At the PBE0 level, brookite (TiO$_2$) shows a calculated minimum direct energy gap of 4.590 eV. In experiments on it, the band gap is 3.23 eV (brookite).

At the PBE+D3(BJ) level, Ga$_4$Se$_3$S in P3m1, #156 shows a V/N of 24 Å³/atom.

At the DFT (PBEsol) level, LaFeO$_3$ in Pnma, #62 ((010) in-plane biaxial strain of +2.25%) shows a density of states N(E) averaged over approximately E$_F$ ± 0.4 eV of 0.546 states/eV per atom, a degree of spin polarisation around E$_F$ of -58.92 %, a maximum local spin moment of 2.675 μ_B and an average in-plane stress (tensile positive) of 5.993 GPa. When unstrained LaFeO3 (Pnma) is measured, the ordered moment is 4.4 μB (for Fe, 110 K, neutron powder diffraction).

According to r2SCAN meta-GGA, a sheet of Pt2STe (-1% uniaxial strain along a shortest lattice vector) has a density of states N(E) averaged over approximately E$_F$ ± 0.2 eV of 0.521 states/eV per atom.

At the DFT (PBEsol) level, In3Ga5N8 in Pm (+1% biaxial strain in the (001) plane) shows a lattice parameter a of 5.432 Å, a b of 6.679 Å, a unit cell dimension c of 5.710 Å, a volumetric mass density of 6.453 g/cm^3, an average distance from each atom to its closest neighbor of 1.988 Å and a min. In–1NN distance of 2.116 Å.

According to DFT-LDA, a sheet of WMoTe4 has an ionization potential (IP) of 5.0 eV.

According to DFT-LDA, NbWMo2S8 in Pmm2 has a density of states N(E) averaged over approximately E$_F$ ± 0.4 eV of 0.227 states/eV per atom.

According to optB86b-vdW, HfGeSi$_2$O$_8$ in Pmmm, #47 has a m$_h$* (harmonic average over directions) of 1.709 m₀.

At the GLLB-SC level, GeSi$_3$O$_8$ in Cmmm, #65 ((001) in-plane biaxial strain of +3%) shows a m$_h$* (harmonic average over directions) of 1.778 m₀.

At the HSE06 hybrid DFT level, AlSb in F-43m (-2.4% uniaxial strain along [110], other dimensions held) shows a calculated minimum direct energy gap of 2.423 eV. When unstrained AlSb (F-43m) is measured, the smallest direct gap is 2.3 eV (300 K).

At the r2SCAN+rVV10 level, Pb2ScNbO6 in Pmm2 shows a calculated minimum direct energy gap of 2.762 eV. When Pb2ScNbO6 (alloy, Pm-3m) is measured, the band gap is 3.2 eV (optical absorption edge).

According to DFT (PBEsol), Zn$_4$SSe$_2$Te in P3m1, #156 has an elastic modulus C$_{33}$ of 121.8 GPa, an elastic modulus C$_{44}$ of 22.60 GPa, a ν$_H$ of 0.307, a polycrystalline longitudinal elastic wave velocity v$_l$ of 4.340 km s⁻¹, a polycrystalline transverse sound velocity of 2.289 km s⁻¹ and a θ$_D$ from the mean sound velocity of 268.4 K.

According to rev-vdW-DF2, rock-salt GeS in Fm$\bar{3}$m, #225 has a polycrystalline longitudinal elastic wave velocity v$_l$ of 5.472 km s⁻¹, a polycrystalline transverse sound velocity of 3.348 km s⁻¹ and a θ$_D$ from the mean sound velocity of 403.4 K.

According to DFT (PBE), LuNi$_2$Ga$_2$C in I4/mmm, #139 has a ΔE$_f$ of -0.2 eV per atom.

At the PBE+D3(BJ) level, InP ((001) in-plane biaxial strain of -1.5%) shows a ΔE vs. the undeformed cell of 3.168 meV atom⁻¹ and an average in-plane stress (tensile positive) of -1.335 GPa.

According to DFT (PBEsol), Mg$_6$S$_4$TeSe in P3, #143 ((0001) in-plane biaxial strain of -2.4%) has an ε$_⊥$ (normal to the (0001) plane) of 2.457 %.

At the GW (G0W0 from PBE) level, zinc-blende SrO in F-43m shows a calculated minimum direct energy gap of 4.941 eV. Experimentally, SrO (NaCl structure, Fm-3m) has a smallest direct gap of 5.79 eV (2 K, at X).

According to DFT-LDA, MoP2 in C2/m (+2% uniaxial strain along [010], other dimensions held) has a calculated band-gap energy of 0.0 eV. As measured, unstrained MoP2 (orthorhombic Cmc21) has a band gap of 0 eV (metallic, no gap).

According to DFT (PBEsol), Cd$_2$InVO$_6$ in C2/m, #12 (-2% axial strain in the [001] direction) has a maximum first-shell bond length around indium of 2.219 Å and a mean strain normal to the load axis of 0.784 %.

According to DFT (PBEsol), CuIn$_2$ in P$\bar{3}$m1, #164 has a V/N of 20 Å³/atom.

According to PET-OMAD-S (machine-learned potential), SnGe3O8 in Immm (+2.4% uniaxial strain along [010]) has a V/N of 10 Å³/atom.

According to PET-OMat-S (machine-learned potential), Mo$_3$Si in Fm$\bar{3}$m, #225 (lattice fixed to that of Fe$_3$Si) has a frequency of the lowest Γ-point optical mode (negative values denote imaginary frequencies) of 320.0 1/cm.

According to r2SCAN meta-GGA, Au3Cu3Sn2 in P-6m2 (+2% biaxial strain in the (0001) plane) has a density of states N(E) averaged over approximately E$_F$ ± 0.2 eV of 0.266 states/eV per atom and an average in-plane stress (tensile positive) of 1.444 GPa.

At the DFT (PBEsol) level, a 2D sheet of ZrTiSnSe$_6$ shows a calculated minimum direct energy gap of 0.457 eV.

At the DFT (PBE) level, Ni2Cu9Ga2Sb in Amm2 shows a lattice parameter a of 4.244 Å, a b of 18.48 Å and a unit cell dimension c of 4.617 Å.

According to DFT (PBEsol), W3GaN in Pm-3m (-1.2% uniaxial strain along [001]) has a calculated band-gap energy of 0.0 eV.

At the MACE-MPA-0+D3(BJ) (machine-learned potential) level, HfZrS3Se in P3m1 (-1% uniaxial strain along [0001]) shows a V/N of 22 Å³/atom.

According to rev-vdW-DF2, hexagonal WNbP₂Br₂ in P6̄m2, no. 187 (+0.8% biaxial strain parallel to (0001)) has a lattice parameter a of 3.295 Å, a unit cell dimension c of 12.47 Å, a volumetric mass density of 7.062 g/cm^3, an average distance from each atom to its closest neighbor of 2.563 Å, a min. Br–1NN distance of 2.665 Å and a maximum first-shell bond length around bromine of 2.665 Å.

According to r2SCAN meta-GGA, Pd$_3$Fe in Pm$\bar{3}$m, #221 (lattice fixed to that of Ni$_3$Fe) has a calculated band-gap energy of 0.0 eV. Measurements on unstrained Pd3Fe (Fm-3m) find a band gap of 0 eV (a metal, no gap).

At the rev-vdW-DF2 level, Sr$_2$ZrRuO$_6$ in I4/m, #87 (+1.2% axial strain in the [100] direction) shows a density of states N(E) averaged over approximately E$_F$ ± 0.2 eV of 0.270 states/eV per atom, a degree of spin polarisation around E$_F$ of -92.54 % and a maximum local spin moment of 1.408 μ_B.

According to DFT (PBE), Ta2SiGe in Pmmm has a density of states N(E) averaged over approximately E$_F$ ± 0.2 eV of 0.433 states/eV per atom.

According to PET-MAD-S 1.6 (machine-learned potential), HfTi$_2$Nb$_2$N$_5$ in R$\bar{3}$m, #166 has a frequency of the lowest Γ-point optical mode (negative values denote imaginary frequencies) of 90.58 1/cm.